First-principles data

| Compound | Space group | Case | Theory | Calculated energy gap [eV] | expt. |
|---|---|---|---|---|---|
| MoBr4 (molybdenum bromide) | C2/m | -0.8% uniaxial strain parallel to [001] | HSE06 hybrid DFT | 0.0 | - |
| Mg2PN3 | Cmce | - | DD-PBE0 | 5.0 | Mg2PN3 (Cmc21): band gap 5.0 eV (powder, diffuse reflectance) |
| UNi2B2C | I4/mmm | +1.5% uniaxial strain parallel to [110] | BEEF-vdW | 0.0 | - |
| ordered SnS0.5Se0.5Te | P3m1 | - | r2SCAN+rVV10 | 0.0 | - |
| Ag2Au6GaSb (silver gold gallium antimonide) | C2 | - | HSE06 hybrid DFT | 0.0 | - |
| orthorhombic CaZrO3 | Pnma | -0.8% uniaxial strain along [010] | CAM-B3LYP | 8.9 | - |
| VSnPtSe6 (vanadium tin platinum selenide) | Cm | alternating spin-up and spin-down (010) planes | HSE06+D3(BJ) | 0.0 | - |
| vacancy-ordered double perovskite Rb2SeBr6 | - | - | DFT (PBEsol) | 1.6 | - |
| V3CrC4 | P4/mmm | - | HSEsol | 0.0 | - |
| C6Al2Cl10N2S4 | P-1 | pressurized to 6 GPa | DFT-LDA | 0.9 | - |
| NbAu2 intermetallic | P6/mmm | -1.5% equibiaxial strain in (11-20) | rev-vdW-DF2 | 0.0 | - |
| HfMo5 intermetallic | Cmmm | at the lattice parameters of TiMo5 | HSE06 hybrid DFT | 0.0 | - |
| Fe4CoGe2 | R-3m | - | DFT (PBEsol) | 0.0 | - |
| NaAu3GeTe4 | P-43m | - | HSE06 hybrid DFT | 0.0 | - |
| Lu4AuCu2Ga | R-3m | on the lattice of Sc4AuCu2Ga | HSEsol | 0.0 | - |
| Al4GeO4 | Cmc21 | - | HSE06 hybrid DFT | 3.5 | - |